LDA gives the point defect N_O (next to 1 Sc and 3 Zn) in ScZnInO4 in R3m, rhombohedral (1 in 16) a net μ_spin per cell of 1 μ_B and a largest single-site spin moment (m_max) of 0.592 μ_B.

In experiments on PbSe (Fm-3m), the volume is 28.67 Å³/atom (298 K, diffraction). PET-OMAD-S (machine-learned potential) gives rock-salt PbSe in Fm-3m a V/N of 28.4 Å^3/atom.

PBEsol+D3(BJ) predicts that a 2D sheet of InSe in R3m, rhombohedral (3 layers) has an ionisation energy of 5.50 eV.

r²SCAN+D3(BJ) predicts that a 2D sheet of MoSeTe in P2_1/m, monoclinic (1 layer) (remark: doubtful: it includes the strain energy of another functional's geometry) has a formation energy from the elements of -0.41 eV atom⁻¹.

TPSS predicts that the point defect Sc_Ta (site 3 of 3) in ZrTa5C6 in P-3m1, trigonal (20% Sc) has a density of states within about 0.4 eV of the Fermi energy of 0.263 states/eV per atom.

LDA predicts that P substituting for Te in 1T-RhTe2 in P-3m1 (1 in 18) has a density of states within about 0.4 eV of the Fermi energy of 0.536 states/eV per atom.

PBE gives Cd4Te2SeS in P-42m, tetragonal a bulk modulus of 40 GPa.

r²SCAN+rVV10 gives a sheet of SnO in Pmn21 (1 layer) a cleaving energy of 0.36 J/m².

MACE-MPA-0 (machine-learned potential) gives Mn2FeCo5 in I4/mmm a bulk modulus of 174 GPa.

r2SCAN predicts that LuYO3 in Cm, monoclinic has a crystal density of 7.747 g/cc, an avg. NN distance r_NN of 2.198 Å, a length of lattice vector a of 12.96 Å, a unit-cell parameter b of 3.440 Å, a c of 6.718 Å and a ∠(a, c) of the conventional cell of 116.8 degrees.

PBE predicts that the (010) Ga3Sn surface in Cm, monoclinic (7.8 Å film) has a vacuum work function of 4.25 eV.

Measurements on bulk ZnTe (sphalerite, F-43m) find a band gap of 2.25 eV (at Γ). GLLB-SC predicts that the (10-10) surface of ZnTe in P63mc (11.1 Å film) has a calculated lowest direct band-gap energy E_dir of 2.203 eV.

HSE06+D4 predicts that a 2D sheet of LuInAsCl has a calculated largest energy gap near the Fermi level of 2.422 eV and a calculated electronic gap between occupied and empty levels of 2.422 eV.

r2SCAN gives LuAl3 in P6_3/mmc, hexagonal a bulk modulus of 80 GPa.

HSE06 predicts that the point defect Ca_Y in LaYO3 in P3m1, trigonal (16.7% Ca) has a calculated largest energy gap near the Fermi level of 5.328 eV, a calculated electronic gap between occupied and empty levels of 0.151 eV, a net μ_spin per cell of 0.995 μ_B and a largest single-site spin moment (m_max) of 0.095 μ_B.

PET-OMat-S (machine-learned potential) gives ordered Zr0.5Hf0.5N in P4/mmm, tetragonal a V/N of 11.9 Å^3/atom.

PBE gives the (111) surface of L12 PtFe3 in Pm-3m (8.6 Å film) (remark: doubtful) a density of states within about 0.2 eV of the Fermi energy of 1.214 states/eV per atom.

PBE+D3(BJ) predicts that Sn5ZnO6 in Pm, monoclinic has a m_e* of 0.39 m0.

PBE+D3(BJ) predicts that Ga8Te2SeS5 in P3m1, trigonal has a V/N of 23.9 Å^3/atom.

PBEsol predicts that the (010) YSc2AlN4 surface in Cm, monoclinic (7.9 Å film) has an avg. NN distance r_NN of 2.046 Å, a separation of the film's two opposite outermost atomic planes of 6.531 Å and a minimum atomic pair distance r_min of 1.826 Å.

LDA gives a neutral P interstitial in B2PAs in P-4m2 (32-atom cell, from the pure elements) (remark: doubtful: it includes the strain energy of another functional's geometry) a ΔE_f of 5.65 eV.

LDA gives the neutral point defect Sn_Mg (site 1 of 7) in Mg14SnSb in Amm2, orthorhombic (32-atom cell) (remark: doubtful) a density of states within about 0.4 eV of the Fermi energy of 0.404 states/eV per atom.

PBE gives Al2Ni in C2/c, monoclinic a formation energy from the elements of -0.36 eV atom⁻¹.

LDA predicts that Sr3AsBr3 in Pm-3m has a formation energy from the elements of -2.06 eV atom⁻¹.